| Compound | Symmetry | Functional | Heat of formation [eV per atom] | experimental value |
|---|---|---|---|---|
| tetragonal Ba₂GeN₄Si | I4̄, #82 | MACE-MPA-0+D3(BJ) (machine-learned potential) | -0.93 | - |
| orthorhombic Ge₃Se₂SiTe₂Zr₄ | Fmm2, #42 | r²SCAN | -1.03 | - |
| monoclinic O₈Sc₄Sn | C2/m, #12 | SevenNet-l3i5 (machine-learned potential) | -3.03 | - |
| hexagonal CuIn | P6₃/mmc, #194 | HSE | 0.01 | - |
| LaSeF | P63mc | SevenNet-0 (machine-learned potential) | -2.90 | - |
| MgLa2Al | P4/mmm | r²SCAN+rVV10 | -0.26 | - |
| Ti2N | P-31m | LDA | -1.60 | Ti2N (P42/mnm): formation enthalpy = -397.4 kJ/mol (handbook value quoted as experimental) |
| cubic CuGa₂Pd | Fm3̄m, #225 | PET-OMAD-S (machine-learned potential) | -0.30 | - |
| tetragonal AsCl₅Rb₂ | I4mm, #107 | TPSS | -1.39 | - |
| orthorhombic MoN₂Ti₂V | Imm2, #44 | r²SCAN+D3(BJ)+SOC | -1.08 | - |
| Pt2P3N | P21 | r²SCAN | -0.44 | - |
| LiZn2GaO4 | I-42m | GGA-PBEsol | -1.79 | - |